{"compound": "Zr6Sn2O", "space_group": "Fm-3m", "method": "r2SCAN", "volume [Å^3/atom]": 20.1}
{"compound": "ZrTiBr8", "space_group": "P2", "method": "r2SCAN-L", "remark": "doubtful", "conduction-band effective mass [mₑ]": 5.26}
{"compound": "S2Te", "space_group": "R-3m, rhombohedral", "system": "biaxial ε∥ = -1%, (0001) plane", "method": "HSE06+D3", "volume [Å^3/atom]": 24.9}
{"compound": "platinum germanide PtGe2", "space_group": "Pnnm, orthorhombic", "method": "r2SCAN+D3(BJ)+SOC", "volume [Å^3/atom]": 17.4, "experiment": "volume 17.39 Å³/atom (diffraction)"}
{"compound": "Ga3In2P3Se3", "space_group": "Pmm2, orthorhombic", "method": "HSE06", "calculated direct band gap [eV]": 1.319, "directionally averaged hole effective mass (harmonic mean) [mₑ]": 0.556}
{"compound": "Cu3Au-type Pt3Ti", "system": "under 12 GPa", "method": "PBEsol", "remark": "without LO-TO splitting", "highest optical phonon frequency at Γ [cm^-1]": 204}
{"compound": "Ag-Pd-Sn compound Ag2Pd3Sn2", "space_group": "R3m, rhombohedral", "method": "LDA", "mean density of states in a window of roughly ±0.2 eV centred on EF [states/eV per atom]": 0.304}
{"compound": "rubidium lithium zinc fluoride RbLiZnF6", "space_group": "P312, trigonal", "system": "uniaxial strain ε = +1.5% along [0001]", "method": "r2SCAN", "remark": "without LO-TO splitting", "highest optical phonon frequency at Γ [cm^-1]": 488}
{"compound": "potassium scandium bismuth telluride K2ScBiTe4", "space_group": "P2/m, monoclinic", "method": "r2SCAN", "ε∞ (isotropic average)": 8.375, "isotropically averaged refractive index n(λ → ∞)": 2.894}
{"compound": "indium tin sulfide In2SnS", "space_group": "I-42d, tetragonal", "method": "PBEsol", "bulk modulus B [GPa]": 42}
{"compound": "TiFe2Co2Au", "space_group": "Imm2", "method": "TM", "remark": "doubtful: it includes the strain energy of another functional's geometry", "enthalpy of formation [eV/atom]": -0.16}
{"compound": "orthorhombic PdSi", "system": "biaxial ε∥ = -2%, (001) plane", "method": "optB88-vdW", "volume [Å^3/atom]": 15.1, "experiment": "unstrained PdSi (Pnma): volume 14.65 Å³/atom (diffraction)"}
{"compound": "BeZnS2", "space_group": "Pmn21", "method": "LDA", "conduction-band effective mass [mₑ]": 0.39}
{"compound": "BaMoO6Sb", "space_group": "P312, trigonal", "method": "r2SCAN", "calculated band gap [eV]": 0.00}
{"compound": "Au-Ag-Zn compound Au3AgZn4", "space_group": "R-3m, rhombohedral", "system": "under 20 GPa", "method": "PBEsol", "lowest optical phonon frequency at Γ (imaginary shown as negative) [cm^-1]": 64.25}
{"compound": "Sc-Co-Pt-Ag compound Sc2Co3PtAg2", "space_group": "Fmmm, orthorhombic", "method": "PET-OMat-S (machine-learned potential)", "enthalpy of formation [eV/atom]": -0.19}